Calculations on monoclinic Bi2 Se1 Te2 (space group P2/m) with MACE-MPA-0+D3(BJ) (machine-learned potential) yield an E_form of -0.30 eV atom⁻¹. Measurements on Bi2 Se1 Te2 (R-3m) find a formation enthalpy of -112 kJ/mol.
Calculations on monoclinic S1 Se2 Te1 W2 (space group Cm) with r²SCAN+D3(BJ) yield an E_form of -0.55 eV atom⁻¹.
Calculations on tetragonal Cd1 P4 Sb2 Zn2 (space group P4̄2m) with DFT-PBE yield an E_form of 0.17 eV atom⁻¹.
With DFT-PBEsol, we obtain for orthorhombic Co1 Mn1 Ni1 Pt1 (space group Pmm2) an E_form of -0.06 eV atom⁻¹.
Calculations on Na2Ba6BiSbO12 (space group R-3) with PBE+D3 (remark: doubtful: it includes the strain energy of another functional's geometry) yield an E_form of -2.21 eV atom⁻¹.
With DFT-PBEsol, we obtain for orthorhombic Ga1 Sb1 Se1 Te2 (space group Imm2) an E_form of -0.12 eV atom⁻¹.
Calculations on trigonal Hf1 Se1 Te1 (space group P3m1) with DFT-r2SCAN (remark: doubtful: it includes the strain energy of another functional's geometry) yield an E_form of -1.25 eV atom⁻¹.
With PBE+D3(BJ), we obtain for α-Si₃N₄ (remark: doubtful: it includes the strain energy of another functional's geometry) an E_form of -1.21 eV atom⁻¹. Experimentally, Si3N4 (P31c) has a formation enthalpy of -828.7 kJ/mol (powder, 298.15 K, fluorine combustion calorimetry).
Calculations on tetragonal Co6 Fe1 Mn1 Ni6 Pt2 (space group I4̄2m) with DFT-PBE (remark: doubtful: it includes the strain energy of another functional's geometry) yield an E_form of -0.01 eV atom⁻¹.
Calculations on tetragonal Hf2 N2 O1 (space group I4/mmm) with PW91 (remark: doubtful: it includes the strain energy of another functional's geometry) yield an E_form of -2.32 eV atom⁻¹.
Calculations on monoclinic Nb1 S2 Se2 W1 (space group Cm) with PBE+D3(BJ) yield an E_form of -0.89 eV atom⁻¹.
Calculations on PtNi2Al3 (space group Cmmm) with AM05 (remark: doubtful: it includes the strain energy of another functional's geometry) yield an E_form of -0.76 eV atom⁻¹.
Calculations on SrPbF4 (space group R-3m) with SevenNet-0 (machine-learned potential) yield an E_form of -3.15 eV atom⁻¹.
With LAK, we obtain for hexagonal Ga1 La3 Mg3 Tl2 (space group P6̄) (remark: doubtful: it includes the strain energy of another functional's geometry) an E_form of -0.42 eV atom⁻¹.
With r²SCAN+D4, we obtain for monoclinic ordered Bi₂Se₀.₅S₂.₅ (space group Pm) an E_form of -0.48 eV atom⁻¹.
With AM05, we obtain for m-HfO₂ (remark: doubtful: it includes the strain energy of another functional's geometry) an E_form of -3.53 eV atom⁻¹. As measured, HfO2 (P21/c) has a formation enthalpy of -3.9547 eV/atom (monoclinic, 298 K).